formula  space group  case  theory  remark  work function φ [eV]  measured
Hf2GaC  R-3m  (11-20) surface, 6.5 Å film  r2SCAN  -  3.32  -
ScSe  P-6m2  (11-20) surface, 16.3 Å film  r2SCAN  -  3.28  -
Al<sub>3</sub>V<sub>5</sub>  I4/mmm  (100) slab, 5.5 Å film  PBEsol  -  4.53  -
RhCu5  P4/mmm  (101) surface, 10.0 Å film  r2SCAN  -  4.60  -
ScCaSe<sub>2</sub>  -  (100) thin film, about 8 Å thick ({110} on the underlying cubic axes), with Ba for the outermost Ca  TASK  -  1.24  -
SnRuSc<sub>2</sub>  P4/mmm  (110) slab, 9.1 Å film  r2SCAN+SOC  -  4.00  -
La<sub>6</sub>SbBi<sub>5</sub>  C2/m  (010) slab, 6.9 Å film  r2SCAN+D4  -  3.53  -
D024 Ni<sub>3</sub>Ti  -  (0001) slab, 10.3 Å film  LDA  doubtful  5.20  -
Pt (platinum)  -  (001) slab, 9.8 Å film  HSE06  -  5.77  Pt (Fm-3m): work function 5.65 eV (photoelectric effect and contact potential difference)
Co<sub>6</sub>ScGe<sub>6</sub>  P6/mmm  (10-11) slab, 3.8 Å film  r2SCAN  -  4.65  -
RuLaNAs  P4/nmm  (100) slab, 6.1 Å film  r2SCAN+SOC  -  3.36  -
ZnLa<sub>8</sub>  I4/mmm  (110) slab, 15.1 Å film  PBEsol  -  2.97  -
GaCoTi<sub>2</sub>  P4/mmm  (110) slab, 7.8 Å film  LDA  -  4.37  -
CuSr  -  (11-20) thin film, about 8 Å thick  HSE06  doubtful: this k-mesh is coarse for a metal  2.71  -
Zn<sub>3</sub>Ni<sub>2</sub>Rh  P4/mmm  (101) slab, 5.5 Å film  HSE06  -  4.37  -
AlAu<sub>6</sub>La<sub>2</sub>  P-3m1  (11-20) slab, 9.4 Å film  r2SCAN+SOC  -  4.23  -
AlZr<sub>2</sub>C  R-3m  (11-20) slab, 8.2 Å film  r2SCAN+SOC  -  3.01  -
InBiO2  -  (10-10) film, about 9 Å thick (on the ordered crystal's own axes), with Sb for the outermost Bi  HISS+SOC  doubtful  4.33  -
Mo<sub>2</sub>WO<sub>6</sub>  P4<sub>2</sub>/mnm  (001) slab, 12.1 Å film  r2SCAN+rVV10  -  3.52  -
CoCeGeH  -  (100) thin film, about 10 Å thick, with Y for the outermost Ce  PBEsol  -  3.71  -
Sn<sub>7</sub>In<sub>2</sub>  P-31m  (10-10) slab, 9.8 Å film  vdW-DF-cx  -  3.83  -
Cu<sub>2</sub>AgPd<sub>3</sub>  P-3m1  (10-10) slab, 9.4 Å film  PBEsol  doubtful  4.91  -
MoV<sub>2</sub>Ti  -  (110) thin film, about 9 Å thick, with Hf for the outermost Ti  HISS  -  4.52  -
Nb<sub>2</sub>TiN<sub>3</sub>  P-6m2  (11-20) slab, 5.8 Å film  PBEsol  -  4.01  -
ScZnIn2  -  (001) film, about 7 Å thick ({0001} on the underlying hexagonal axes)  r2SCAN  -  3.96  -
Au<sub>3</sub>Ge<sub>2</sub>  P-1  (110) slab, 8.9 Å film  r2SCAN  -  4.80  -
VP<sub>4</sub> (vanadium tetraphosphide)  C2/c  (001) slab, 5.4 Å film  MS1  -  5.15  -
MgLaNi2P2  P-3m1  (11-20) surface, 7.9 Å film  r2SCAN  -  3.63  -
Al<sub>2</sub>MoTi  Imm2  (010) slab, 6.3 Å film  r2SCAN+D3(BJ)-ATM  -  4.38  -
Hf2TaSi2  P4/mbm  (100) surface, 10.2 Å film  PBEsol  -  4.07  -
NbMo  P4/nmm  (100) surface, 9.0 Å film  HSEsol  -  4.54  -
Ti<sub>2</sub>HfSi<sub>2</sub>  P4/mbm  (101) slab, 10.5 Å film  HISS  -  3.67  -